First-principles data

Nb₂ZrMgO₈ (P2, No. 3), Lu on the Zr site, 1/4 substitution by HSE06 => energy of substitution 3.04 eV
Ta2Al (I4/mcm), (101) surface, 17.8 Å film by PBEsol => electron work function 4.24 eV
AlPd₃Sc₂ (P-3m1, No. 164) by r²SCAN+SOC => near-Fermi-level density of states (DOS, window half-width ≈ 0.4 eV) 0.524 states/eV per atom
ZnAgPd₂ (P4/mmm, No. 123), neutral Ag monovacancy, 32-atom host supercell, chemical potentials taken from the elemental phases by HSE06 (remark: doubtful: it includes the strain energy of another functional's geometry) => formation energy E_f 1.38 eV
KAgCl3 (C2/c) by r²SCAN => cell parameter a 15.70 Å, lattice parameter b 4.284 Å, lattice parameter c 9.865 Å
In₂AlMnBa (P4/mmm, No. 123) by PBEsol => bulk modulus B0 66 GPa
NaSrTa2O6 (Cmmm), neutral O vacancy (site 1 of 3), 30-atom cell, from the pure elements by PBEsol => formation energy E_f 6.60 eV
Au8Cu4Bi (C2/m), neutral Au vacancy (site 1 of 4), 26-atom cell by vdW-DF-C09 => near-Fermi-level density of states (DOS, window half-width ≈ 0.4 eV) 0.340 states/eV per atom
InBi₃Sb₂Te₉, two-dimensional crystal by PBEsol (remark: doubtful) => ionization potential 5.17 eV
(10-10) CuPt₃Y₂ surface (P6₃/mmc, No. 194), 4.7 Å thick film by r²SCAN => near-Fermi-level density of states (DOS, window half-width ≈ 0.2 eV) 0.642 states/eV per atom
IrMg₆ (Cmcm, No. 63), neutral C in an interstitial position, 42-atom supercell by HISS => near-Fermi-level density of states (DOS, window half-width ≈ 0.4 eV) 0.344 states/eV per atom
ordered Hf₀.₅Zr₀.₂₅Ti₀.₂₅Se₂, two-dimensional crystal by TASK => EA 5.02 eV
GaScInN3 (Cc) by r²SCAN => mixing energy relative to GaIn₂N₃ and GaSc₂N₃ in the Imm2 structure -4.662 meV/atom
B₅N₄P (I-4, No. 82), S on the N site, 1/16 substitution by r²SCAN => energy of substitution 5.09 eV
Cu₃MnTe₄ (P-43m, No. 215) by LDA => E_form -0.05 eV/atom
(1 1 0) ordered Bi₂S₁.₅Se₁.₅ surface (Pmc2₁, No. 26), 7.8 Å thick film by LDA => computed smallest valence-to-conduction band gap at the same k-point 0.992 eV
(1 0 1) Al₅Rh₄Ru surface (P4/mmm, No. 123), 8.7 Å thick film by PBEsol => near-Fermi-level density of states (DOS, window half-width ≈ 0.2 eV) 0.501 states/eV per atom
BaIn2Ir4Sn4 (I-42m) by MACE-MPA-0 (machine-learned potential) (remark: without LO-TO splitting) => ω_max(Γ) 210 cm⁻¹
ScPdGa4 (P21/m), neutral Pd-on-Ga antisite (6-fold site), 24-atom cell by r²SCAN+SOC => near-Fermi-level density of states (DOS, window half-width ≈ 0.4 eV) 0.317 states/eV per atom
Sc₂Se₃ (R-3, No. 148), Hf on the Sc site (site 3 of 3), 1/16 substitution by LDA (remark: doubtful) => net magnetic moment of the simulation cell (spin only) 0.005 Bohr magnetons, maximum local spin moment 0.000 Bohr magnetons
ReNbS₂Te₂ (Imm2, No. 44), neutral Te monovacancy (next to 2 Nb and 1 Re), 36-atom host supercell, chemical potentials taken from the elemental phases by r²SCAN => formation energy E_f 1.66 eV
(1 0 0) SnGa₂ZnSr surface (Imm2, No. 44), 8.9 Å thick film by PBEsol (remark: doubtful) => near-Fermi-level density of states (DOS, window half-width ≈ 0.2 eV) 0.353 states/eV per atom
MoCo3Si3Ge (P1) by rMS-RPBEl (remark: doubtful: it includes the strain energy of another functional's geometry) => mixing energy relative to MoCo₃Si₄ and MoCo₃Ge₄ in the R3 structure 21.22 meV/atom
AuAg4In (P3m1), (11-20) surface, 8.9 Å film by HSEsol => computed band gap Eg 0.00 eV
delafossite GaCuO₂, Ag on the Cu site, x_Ag = 14.3% by HSE06 => computed maximum gap around the Fermi energy 2.370 eV, computed gap between the highest occupied and lowest unoccupied levels 2.370 eV; vs experiment: undoped GaCuO2 (R-3m): band gap = 2.55 eV (powder, optical absorption)
ScInAl6N8 (P3m1), neutral Sc-on-In antisite, 64-atom cell by HSE06 => computed maximum gap around the Fermi energy 3.308 eV, computed gap between the highest occupied and lowest unoccupied levels 3.308 eV
(1 0 0) AgSrTeF surface (P4/nmm, No. 129), 6.4 Å thick film by r²SCAN => EA 2.42 eV
(10-10) Al₃PtMg₃Ge₂ surface (P-62m, No. 189), 17.5 Å thick film by HSE06 (remark: doubtful: it includes the strain energy of another functional's geometry) => specific surface energy 0.95 J/m²
ordered BeSn₀.₅Si₀.₅As₂ (I-4, No. 82), Cu on the Be site (site 2 of 2), 1/10 substitution by HSE06 => computed maximum gap around the Fermi energy 1.228 eV, computed gap between the highest occupied and lowest unoccupied levels 0.000 eV
(11-20) AuNiPd₂ surface (R-3m, No. 166), 5.5 Å thick film by AM05 => computed band gap Eg 0.00 eV
ordered MnAl₀.₅Ga₂.₅ (C222, No. 21) by HISS => near-Fermi-level density of states (DOS, window half-width ≈ 0.4 eV) 0.317 states/eV per atom, spin polarization near the Fermi level -5.32 %, maximum local spin moment 4.364 Bohr magnetons
SnCsSb (P3m1, No. 156), Bi on the Sb site, 1/9 substitution by r²SCAN => energy of substitution 0.21 eV